Calculated properties

- MgZn5S3Te3 (space group P3m1), neutral S vacancy (site 1 of 3), cell size N_atoms = 36: hybrid DFT (HSE06) calculated largest eigenvalue gap in the neighborhood of the Fermi level 1.374 eV, calculated highest occupied to lowest unoccupied eigenvalue gap 1.374 eV
- grattarolaite (Fe3PO7) (space group R3m): hybrid DFT (HSE06) (remark: not the ground state; doubtful) calculated largest eigenvalue gap in the neighborhood of the Fermi level 0.942 eV, calculated highest occupied to lowest unoccupied eigenvalue gap 0.272 eV
- Ba2WO5 (space group Pnma): r²SCAN+rVV10 calculated largest eigenvalue gap in the neighborhood of the Fermi level 3.248 eV, calculated highest occupied to lowest unoccupied eigenvalue gap 3.248 eV [measured: band gap = 3.9 eV (powder, UV-vis diffuse reflectance)]
- NiCr2TiO6 (space group R3), Zr substituting for Ti, 1 in 4: hybrid DFT (HSE06) calculated largest eigenvalue gap in the neighborhood of the Fermi level 3.889 eV, calculated highest occupied to lowest unoccupied eigenvalue gap 3.889 eV, total spin moment ms of the cell 16 μB, maximum local spin moment 2.631 μB
- Pb7SSe2Te4 (space group P1), neutral Pb vacancy (site 1 of 7), cell size N_atoms = 28: SCAN+rVV10 calculated largest eigenvalue gap in the neighborhood of the Fermi level 0.651 eV, calculated highest occupied to lowest unoccupied eigenvalue gap 0.000 eV
- CaBi2SnO6 (space group R3): r²SCAN+D3(BJ)-ATM calculated largest eigenvalue gap in the neighborhood of the Fermi level 3.497 eV, calculated highest occupied to lowest unoccupied eigenvalue gap 3.497 eV
- Li2MnBr5 (space group Cm), Sn substituting for Mn, 1 in every 4 substituted: DFT (r2SCAN) (remark: doubtful: the moment doesn't fit the electron count, so bands are partly filled on this k-mesh) calculated largest eigenvalue gap in the neighborhood of the Fermi level 1.083 eV, calculated highest occupied to lowest unoccupied eigenvalue gap 0.000 eV
- ordered Hf0.5Zr0.5SnS4 (space group C2/m): mBEEF calculated largest eigenvalue gap in the neighborhood of the Fermi level 0.846 eV, calculated highest occupied to lowest unoccupied eigenvalue gap 0.846 eV
- Ruddlesden-Popper Ba2ZrO4, P substituting for O (next to 2 Zr), 1 in every 20 substituted: hybrid DFT (HSE06) (remark: doubtful: the cells may be in different spin or electronic states, so their differences needn't come from the stated change) calculated largest eigenvalue gap in the neighborhood of the Fermi level 1.852 eV, calculated highest occupied to lowest unoccupied eigenvalue gap 1.329 eV
- BaNiO2 (space group Cmcm), Rh substituting for Ni, 1 in 8: LC-ωPBE calculated largest eigenvalue gap in the neighborhood of the Fermi level 7.137 eV, calculated highest occupied to lowest unoccupied eigenvalue gap 7.137 eV, total spin moment ms of the cell 1 μB, maximum local spin moment 0.637 μB
- wolframite-type InVO4 (space group P2/c), Zr substituting for V, 1 in 4: hybrid DFT (HSE06) calculated largest eigenvalue gap in the neighborhood of the Fermi level 1.897 eV, calculated highest occupied to lowest unoccupied eigenvalue gap 1.897 eV, total spin moment ms of the cell 1 μB, maximum local spin moment 0.481 μB
- In2Al5P4Sb3 (space group Cm), neutral P vacancy (site 2 of 4), 70-atom cell: DFT (PBEsol) calculated largest eigenvalue gap in the neighborhood of the Fermi level 0.404 eV, calculated highest occupied to lowest unoccupied eigenvalue gap 0.000 eV
- CaAl2B2O7 (space group R32), Zn substituting for Al, 1 in every 8 substituted: HISS (remark: doubtful: the run may have ended in a false, metastable or unconverged electronic or spin state) calculated largest eigenvalue gap in the neighborhood of the Fermi level 6.566 eV, calculated highest occupied to lowest unoccupied eigenvalue gap 0.000 eV, maximum local spin moment 0.634 μB
- LiOsF6 (space group R-3): DFT (PBEsol) calculated largest eigenvalue gap in the neighborhood of the Fermi level 2.459 eV, calculated highest occupied to lowest unoccupied eigenvalue gap 1.122 eV
- ordered Sc0.625In0.375N (space group Fmm2), neutral Sc vacancy (site 4 of 4), cell size N_atoms = 32: DFT (r2SCAN) (remark: doubtful: the moment doesn't fit the electron count, so bands are partly filled on this k-mesh) calculated largest eigenvalue gap in the neighborhood of the Fermi level 1.903 eV, calculated highest occupied to lowest unoccupied eigenvalue gap 0.000 eV
- Hf2SSe3, As substituting for S in a sheet, 25% As: hybrid DFT (HSE06) calculated largest eigenvalue gap in the neighborhood of the Fermi level 1.090 eV, calculated highest occupied to lowest unoccupied eigenvalue gap 0.000 eV
- ordered Cd0.8Hg0.2S0.6Se0.4 (space group Cm), Cu substituting for Cd (next to 4 Se), 1 in every 12 substituted: r²SCAN0 calculated largest eigenvalue gap in the neighborhood of the Fermi level 1.097 eV, calculated highest occupied to lowest unoccupied eigenvalue gap 0.000 eV
- ordered Cd0.25Hg0.25Zn0.5S (space group Pm): DD-RSH-CAM calculated largest eigenvalue gap in the neighborhood of the Fermi level 2.307 eV, calculated highest occupied to lowest unoccupied eigenvalue gap 2.307 eV
- discandium trisulfide (Sc2S3) (space group C2/c), neutral Sc vacancy (site 1 of 2), cell size N_atoms = 30: hybrid DFT (HSE06) calculated largest eigenvalue gap in the neighborhood of the Fermi level 1.283 eV, calculated highest occupied to lowest unoccupied eigenvalue gap 0.129 eV, total spin moment ms of the cell 3 μB, maximum local spin moment 0.404 μB [measured: undoped Sc2S3 (Fddd): band gap = 2.8 eV]
- Cd3Zn5S5Se3 (space group Cm), neutral Cd-on-Zn antisite (site 3 of 5), 32-atom cell: DFT (PBEsol) calculated largest eigenvalue gap in the neighborhood of the Fermi level 1.132 eV, calculated highest occupied to lowest unoccupied eigenvalue gap 1.132 eV
- InSbSSe2, neutral Se vacancy (next to 3 Sb) in a sheet, cell size N_atoms = 35: DFT (PBEsol) calculated largest eigenvalue gap in the neighborhood of the Fermi level 0.518 eV, calculated highest occupied to lowest unoccupied eigenvalue gap 0.518 eV
- Ag3In2GaSe6 (space group C2), neutral Se vacancy (site 3 of 6), cell size N_atoms = 24: M05-2X calculated largest eigenvalue gap in the neighborhood of the Fermi level 3.967 eV, calculated highest occupied to lowest unoccupied eigenvalue gap 3.967 eV
- In4Al3P7 (space group R3m), neutral Al vacancy (site 2 of 3), cell size N_atoms = 42: DFT (r2SCAN) (remark: doubtful: the moment doesn't fit the electron count, so bands are partly filled on this k-mesh) calculated largest eigenvalue gap in the neighborhood of the Fermi level 0.378 eV, calculated highest occupied to lowest unoccupied eigenvalue gap 0.000 eV
- In6AlPAs6 (space group Imm2), S substituting for As (site 3 of 3), 1 in 12: hybrid DFT (HSE06) calculated largest eigenvalue gap in the neighborhood of the Fermi level 0.504 eV, calculated highest occupied to lowest unoccupied eigenvalue gap 0.000 eV
- Li2TlAsS4 (space group I-42m), Hg substituting for Li, 1 in every 8 substituted: DFT (r2SCAN) calculated largest eigenvalue gap in the neighborhood of the Fermi level 1.246 eV, calculated highest occupied to lowest unoccupied eigenvalue gap 0.000 eV
- TiBi2FeO6 (space group R3), neutral O vacancy (4-fold site), cell size N_atoms = 30: r²SCAN0 calculated largest eigenvalue gap in the neighborhood of the Fermi level 2.512 eV, calculated highest occupied to lowest unoccupied eigenvalue gap 2.512 eV, total spin moment ms of the cell 12 μB, maximum local spin moment 3.563 μB
- CdHgZnSe3 (space group P3m1): DFT (r2SCAN) calculated largest eigenvalue gap in the neighborhood of the Fermi level 0.307 eV, calculated highest occupied to lowest unoccupied eigenvalue gap 0.307 eV
- CsClF2 (space group R-3m), S substituting for Cl, 1 in every 8 substituted: hybrid DFT (HSE06) (remark: doubtful: it relaxed to a cell whose proportions differ from the given one's by over 8%) calculated largest eigenvalue gap in the neighborhood of the Fermi level 2.938 eV, calculated highest occupied to lowest unoccupied eigenvalue gap 0.000 eV, total spin moment ms of the cell 1 μB, maximum local spin moment 0.402 μB
- β-CuCNS (space group R3m), Al substituting for Cu, 1 in every 8 substituted: hybrid DFT (HSE06) calculated largest eigenvalue gap in the neighborhood of the Fermi level 1.272 eV, calculated highest occupied to lowest unoccupied eigenvalue gap 1.272 eV [measured: CuCNS (β, R3m): optical gap = 3.6 eV (p-type, absorption edge at 345 nm, diffuse reflectance)]
- alpha-gallia (space group R-3c): evGW0@r²SCAN calculated largest eigenvalue gap in the neighborhood of the Fermi level 5.080 eV, calculated highest occupied to lowest unoccupied eigenvalue gap 5.080 eV [measured: band gap = 5.1 eV (α, corundum)]
- ordered Mg0.5Cd0.125Zn0.375O (space group P3m1): hybrid DFT (HSE06) calculated largest eigenvalue gap in the neighborhood of the Fermi level 2.345 eV, calculated highest occupied to lowest unoccupied eigenvalue gap 2.345 eV
- NaLa2RuO6 (space group P21/c), Re substituting for Ru, 1 in 4: hybrid DFT (HSE06) (remark: not the ground state; doubtful) calculated largest eigenvalue gap in the neighborhood of the Fermi level 1.225 eV